Computed values

According to DFT-PBEsol, rock-salt HfN (space group Fm-3m) has a Poisson's ratio (Hill average) of 0.253, a longitudinal speed of sound in a polycrystal of 6.098 km/s, a transverse speed of sound in a polycrystal of 3.506 km/s and an elastic Debye temperature of 516.4 K. In experiments on it, the Poisson's ratio is 0.28 (sound velocity) and the Debye temperature is 291 K (NaCl type, 298 K, diffraction, X-ray Debye-Waller factors). According to optB88-vdW, cubic AuCu3N (space group Pm-3m) has a Poisson's ratio (Hill average) of 0.370, a longitudinal speed of sound in a polycrystal of 4.404 km/s, a transverse speed of sound in a polycrystal of 2.000 km/s and an elastic Debye temperature of 290.2 K. At the DFT-PBEsol level, Ti4O (space group Pm-3m) shows a Poisson's ratio (Hill average) of 0.272, a longitudinal speed of sound in a polycrystal of 7.502 km/s, a transverse speed of sound in a polycrystal of 4.198 km/s and an elastic Debye temperature of 579.0 K. At the DFT-PBEsol level, orthorhombic ZnRhRuZr (space group Pmmm) shows a Poisson's ratio (Hill average) of 0.328, a longitudinal speed of sound in a polycrystal of 5.476 km/s, a transverse speed of sound in a polycrystal of 2.773 km/s and an elastic Debye temperature of 376.0 K. At the DFT-PBEsol level, cubic MoZnSrBaO6 (space group F-43m) shows a Poisson's ratio (Hill average) of 0.304, a longitudinal speed of sound in a polycrystal of 6.094 km/s, a transverse speed of sound in a polycrystal of 3.233 km/s and an elastic Debye temperature of 460.3 K. According to DFT-PBEsol, orthorhombic AuPdAgLa (space group Pmmm) has a Poisson's ratio (Hill average) of 0.433, a longitudinal speed of sound in a polycrystal of 3.204 km/s, a transverse speed of sound in a polycrystal of 1.103 km/s and an elastic Debye temperature of 136.9 K. According to DFT-PBEsol, tetragonal Ag4Ti5ScIn2 (space group I4/mmm) has a Poisson's ratio (Hill average) of 0.321, a longitudinal speed of sound in a polycrystal of 4.810 km/s, a transverse speed of sound in a polycrystal of 2.471 km/s and an elastic Debye temperature of 317.0 K. At the DFT (LDA) level, NbVMn2 (space group Fm-3m) shows a Poisson's ratio (Hill average) of 0.316, a longitudinal speed of sound in a polycrystal of 6.944 km/s, a transverse speed of sound in a polycrystal of 3.599 km/s and an elastic Debye temperature of 518.9 K.